crystal & space group & case & theory & remark & result & measured \\
\hline
BaAlBO3F2 & P-62c, No. 190 & Hg on the Al site, 1 of 6 replaced & DFT-HSE06 & - & calculated width of the largest electronic gap close to EF 4.936 eV; calculated HOMO-LUMO gap 0.000 eV; net spin magnetization integrated over the cell 1 μB; largest single-site spin moment (m_max) 0.204 μB & undoped BaAlBO3F2 (P-62c): optical gap 7.52 eV (UV absorption edge) \\
Mo2SnS6 & P3m1, No. 156 & - & r2SCAN+D3(BJ) & - & unit-cell parameter a 3.309 Å; unit-cell edge length c 18.37 Å & - \\
MoNi2Si3 & Pmc2_1, No. 26 & neutral Ni-on-Si antisite (9-fold site), 24 atoms per supercell & OFR2 & - & mean density of states in a window of roughly ±0.4 eV centred on EF 0.497 states/eV per atom & - \\
TiGeO4 & Pmc2_1, No. 26 & - & DFT-HSE06 & - & calculated width of the largest electronic gap close to EF 4.577 eV; calculated HOMO-LUMO gap 4.577 eV & - \\
In3Al2AsSb4 & C2, No. 5 & (100) surface plane, 5.0-Å-thick slab & r2SCAN+SOC & doubtful: it includes the strain energy of another functional's geometry & surface energy γ 0.76 J/m^2 & - \\
Na2CrO4 & I-42m & (100) surface, 5.5 Å film & DFT-PBEsol & - & conduction band minimum below the vacuum level 3.31 eV & - \\
HfSn3S2Se6 & P2/m, No. 10 & Te on the S site, 1 of 4 replaced & r2SCAN+D3(BJ) & - & substitutional energy 0.83 eV & - \\
Cs2AgAuCl6 & I4/mmm & - & HISS+SOC & - & calculated smallest direct gap 2.335 eV & - \\
ZnGaSnSb3 & Imm2 & (100) surface, 8.8 Å film & BEEF-vdW & - & electron work function 4.73 eV & - \\
AgSnSb & Pbca, No. 61 & - & PET-MAD-S 1.6 (machine-learned potential) & - & atomic volume 25.2 A^3/atom & - \\
B3PAsSb & Cm, No. 8 & (010) surface plane, 3.4-Å-thick slab & DFT-HSE06 & - & IP 5.87 eV & - \\
Na4InBr5 & I4/m & (100) surface, 19.2 Å film & sX-LDA & - & calculated band gap 2.67 eV & - \\
Pd3Te2 & Cmcm, No. 63 & Cd on the Pd site (9-fold site), 5.56% Cd doping & r2SCAN+SOC & - & mean density of states in a window of roughly ±0.4 eV centred on EF 0.502 states/eV per atom & - \\
TiNiGa & P-62m & - & DFT-PBEsol & - & atomic volume 13.5 A^3/atom & volume 14.08 Å³/atom (diffraction) \\
Zr2Ge & P-62m, No. 189 & - & DFT-PBEsol & - & ΔEf -0.77 eV atom⁻¹ & - \\
Ti3Mo3Al2 & R32 & (10-10) surface, 4.1 Å film & DFT-PBEsol & - & electron work function 4.01 eV & - \\